| formula | symmetry | case | functional | remark | result | lab value |
|---|---|---|---|---|---|---|
| cubic AsB | F-43m | - | DFT-r2SCAN | - | shear modulus of a randomly oriented polycrystal 136 GPa; effective isotropic Young modulus Y 309 GPa; Poisson's ratio (polycrystalline average) 0.132; elastic stiffness constant C11 287 GPa; elastic stiffness constant C12 65.8 GPa; elastic stiffness constant C13 65.8 GPa | shear modulus 128 GPa (zincblende, single crystal, averaged), Young's modulus 388 GPa (cubic, single crystal), Poisson's ratio 0.22 (cubic), C11 291 GPa (single crystal, 295 K, picosecond interferometry), C12 76 GPa (single crystal, 295 K, picosecond interferometry) |
| yttrium nickel carbide (YNiC2) | Amm2 | - | PBE+D3 | - | cell parameter a 3.556 angstrom; cell length b 4.492 angstrom; c-axis lattice parameter 5.967 angstrom | a = 3.573, b = 4.508, c = 6.035 Å (orthorhombic CeNiC2-type, Amm2 setting, powder XRD, on the paper's own axes) |
| scheelite-type PbWO4 | I41/a | - | HSE06+D3 | D3 may have made this false | E_f -1.87 eV/atom | formation enthalpy -1121 kJ/mol, or -1.937 eV/atom (298 K, Kubaschewski's thermochemical tables) |
| wurtzite InN | - | - | vdW-DF-cx | without LO-TO splitting | highest-frequency Γ mode without LO–TO splitting 558 cm-1 | InN (F-43m): highest zone-centre phonon 457 cm⁻¹ (film, Raman scattering) |
| α-AlF6Na3 | - | structure relaxed at the r²SCAN level | RPA | - | E_f -3.41 eV/atom | formation enthalpy -3318 kJ/mol (cryolite, 298 K) |
| A15 AuTi3 | - | - | HSE06+D3 | - | cell parameter a 4.988 angstrom | a = 5.094 Å (A15) |
| claudetite (As2O3) | P21/c | - | B3LYP | it relaxed far from the starting structure | theoretical electronic band gap 5.97 eV | band gap 4.0 eV (monoclinic) |
| cerium nickel carbide (CeNiC2) | Amm2 | - | HSEsol | - | shear modulus of a randomly oriented polycrystal 90.9 GPa; effective isotropic Young modulus Y 226 GPa; Poisson's ratio (polycrystalline average) 0.244; elastic stiffness constant C11 185 GPa; elastic stiffness constant C12 68.0 GPa; elastic stiffness constant C13 93.3 GPa | - |
| lanthanum gold germanide (LaAu2Ge2) | I4/mmm | - | DFT-HSE06 | - | E_f -0.66 eV/atom | - |
| Mg2Cu intermetallic | Fddd | - | optB86b-vdW | - | cell parameter a 5.245 angstrom; cell length b 8.985 angstrom; c-axis lattice parameter 18.231 angstrom | a = 9.07 Å (oF48, on the paper's own axes) |
| cesium silver titanium sulfide (Cs2Ag2TiS4) | P42/mcm | geometry from r2SCAN plus rVV10 nonlocal correlation | G0W0@r2SCAN, plus r2SCAN's shift by spin-orbit coupling | - | theoretical minimum vertical gap between the valence and conduction bands 3.28 eV | - |
| H2Mg7O16Si4 | C2 | - | vdW-DF3-opt2 | - | E_f -2.78 eV/atom | - |
| B3 AlAs | - | - | r2SCAN+D3 | - | elastic stiffness constant C33 119 GPa; elastic stiffness constant C44 58.9 GPa; elastic stiffness constant C66 58.9 GPa | C44 57 GPa (zincblende, 298 K) |
| Be3Al2Si6O18 | P6/mcc | - | HSE06+D3 | - | bulk modulus 191 GPa | bulk modulus 181 GPa (beryl, single crystal, 298 K, adiabatic) |
| rock-salt AsYb | - | - | r2SCANh | in its own antiferromagnetic order | total magnetic moment per atom 0.00 μ_B/atom | - |
| Ti4O7 | P-1 | on the r2SCAN+U structure | r2SCAN0 | - | theoretical electronic band gap 2.31 eV | Ti4O7 (phase not stated): optical gap 0.25 eV (low-temperature phase, absorption onset near 5 um, optical absorption onset) |